{"formula": "Re2Ir3Zn", "sg": "P4/mmm, no. 123", "xc": "DFT (PBEsol)", "volume [Å³ per atom]": 14.1}
{"formula": "V5Ge3", "sg": "P6_3/mcm, no. 193", "case": "+2% uniaxial strain along [1-100]", "measured": "unstrained V5Ge3 (P63/mcm): volume = 14.23 Å³/atom (diffraction)", "xc": "DFT (PBEsol)", "remark": "doubtful: this method may have relaxed the cell to another structure than the given one", "volume [Å³ per atom]": 13.7}
{"formula": "AlRuO3", "sg": "Pm-3m, no. 221", "xc": "DFT (PBEsol)", "volume [Å³ per atom]": 11.2}
{"formula": "MgIn2", "sg": "I4/mmm", "xc": "optB86b-vdW", "volume [Å³ per atom]": 24.1}
{"formula": "HfNbMo2N4", "sg": "P-3m1, no. 164", "xc": "r2SCAN meta-GGA", "volume [Å³ per atom]": 10.6}
{"formula": "Sc4As2Se3", "sg": "C2/m", "xc": "BEEF-vdW", "volume [Å³ per atom]": 23.7}
{"formula": "In4Ga2Te3Se3", "sg": "P3m1", "case": "+1.2% biaxial strain in the (0001) plane", "xc": "PET-MAD-S 1.6+D3(BJ) (machine-learned potential)", "volume [Å³ per atom]": 31.0}
{"formula": "BaAu2P4", "sg": "Fddd, no. 70", "case": "at 6 GPa", "measured": "BaAu2P4 (Fddd) at ambient pressure: volume = 22.54 Å³/atom (293 K, diffraction)", "xc": "DFT (PBEsol)", "volume [Å³ per atom]": 20.0}